Crystal; Symmetry; Case; lab value; Theory; Result
Cd₂Ti₂SnO₈; C2/m; -; -; HSE; calculated min. direct gap 4.512 eV
ordered Cs₀.₇₅Na₀.₂₅Te; Immm; -1.6% uniaxial strain along [001]; -; LAK; calculated min. direct gap 1.179 eV
scheelite-type scandium vanadate; -; +1% biaxial strain in the (001) plane; unstrained ScVO4 (I41/amd): optical gap 3.49 eV (77 K, lowest band of the luminescence excitation spectrum); GGA-PBEsol; calculated min. direct gap 2.367 eV
vanadyl phosphate (VPO₅); P4₂/mbc; +2% uniaxial strain along [001]; -; vdW-DF3-opt1; calculated min. direct gap 1.859 eV
ordered Zr₀.₇₅Hf₀.₂₅O₂; Pmm2; -; -; GGA-PBEsol; calculated min. direct gap 4.191 eV
Li2CdSiS2Te2; C2; on the lattice of Li2ZnSiS2Te2; -; DFT-LDA; calculated min. direct gap 1.930 eV
Mg₂PbZnTe₄; Pm; -; -; GW (G0W0 from PBEsol); "calculated min. direct gap 2.038 eV; median of the energy distribution of optical transitions 4.763 eV"
C2H4N2S2; P21/c; at 4 GPa; -; HSE06+D3(BJ); calculated min. direct gap 3.228 eV
scheelite-type lead tungstate; -; +0.5% uniaxial strain along [001]; unstrained PbWO4 (I41/a): optical gap 4.3 eV (exciton peak from polarized reflectivity); HSE; "calculated min. direct gap 4.647 eV; energy relative to the unstrained structure 0.037 meV/atom; uniaxial normal stress (compression negative) 0.323 GPa"
Ca₂LaInS₄; P2/m; +1.2% biaxial strain in the (001) plane; -; r2SCAN0; calculated min. direct gap 1.998 eV
InAl₄P₄N; Imm2; -; -; HSE; calculated min. direct gap 1.766 eV
vanadium pentoxide (V₂O₅); Pbam; +4.5% shear strain between [010] and [001]; unstrained V2O5 (Pmmn): smallest direct gap 2.3 eV (powder, diffuse reflectance); HSE; calculated min. direct gap 2.579 eV
monoclinic barium bismuthate; C2/m; +3.6% shear strain between [010] and [100]; -; r2SCAN+rVV10; calculated min. direct gap 1.233 eV
tin diselenide (SnSe₂); R3̄m; +1% uniaxial strain along [11-20]; unstrained SnSe2 (P-3m1): smallest direct gap 1.62 eV (optical measurement); HSE06+D3; "calculated min. direct gap 1.404 eV; energy relative to the unstrained structure 0.785 meV/atom; uniaxial normal stress (compression negative) 0.933 GPa"
Mg₃Sb₂O₈; Cmce; -; -; MS-PBEl; calculated min. direct gap 2.182 eV
calcium selenate (CaSeO₄); I4₁/a; on the lattice of CaMoO4; -; HSE06@PBE; calculated min. direct gap 5.553 eV